Simulation summary

- Rb2K3RuO6 in C2/m: HSE06 calculated band gap 1.45 eV
- BiCuF₆ in R-3, #148: HSE06 calculated band gap 2.18 eV
- Na₂Y₂NpSe₆ in C2/m, #12: HSE06 calculated band gap 2.46 eV
- thiospinel Lu₂FeS₄: HSE06 calculated band gap 2.03 eV
- RbNa₂Cu₃P₂ in R-3m, #166: HSE06 calculated band gap 1.31 eV
- RbMnF4·H2O in C2/c: HSE06 calculated band gap 3.80 eV
- BaMgS₂ in P4/nmm, #129: HSE06 calculated band gap 2.96 eV
- Ba₂PuNbO₆ in C2/m, #12: HSE06 calculated band gap 1.70 eV
- EuRhH₅ in P2₁2₁2₁, #19: HSE06 calculated band gap 1.25 eV
- SrZn₂AlSn in I4mm, #107: r²SCAN calculated band gap 0.00 eV
- SnS2 in R-3m: HSE06 calculated band gap 1.96 eV [measured: SnS2 (hexagonal, P-3m1): band gap = 2.3 eV]
- Cu₄GeP₁₀ in R3m, #160: HSE06 calculated band gap 0.71 eV
- TlMg₄Mn₆O₁₅ in R32, #155: r2SCAN+U calculated band gap 1.18 eV
- CuInAl₄S₈ in R3m, #160: HSE06 calculated band gap 2.02 eV
- CuSc₅S₄ in C2/m, #12: HSE06 calculated band gap 0.00 eV
- LaCd₃P₃ in P6₃/mmc, #194: r²SCAN calculated band gap 0.86 eV [measured: band gap = 0.73 eV (hexagonal ScAl3C3-type, powder, diffuse reflectance)]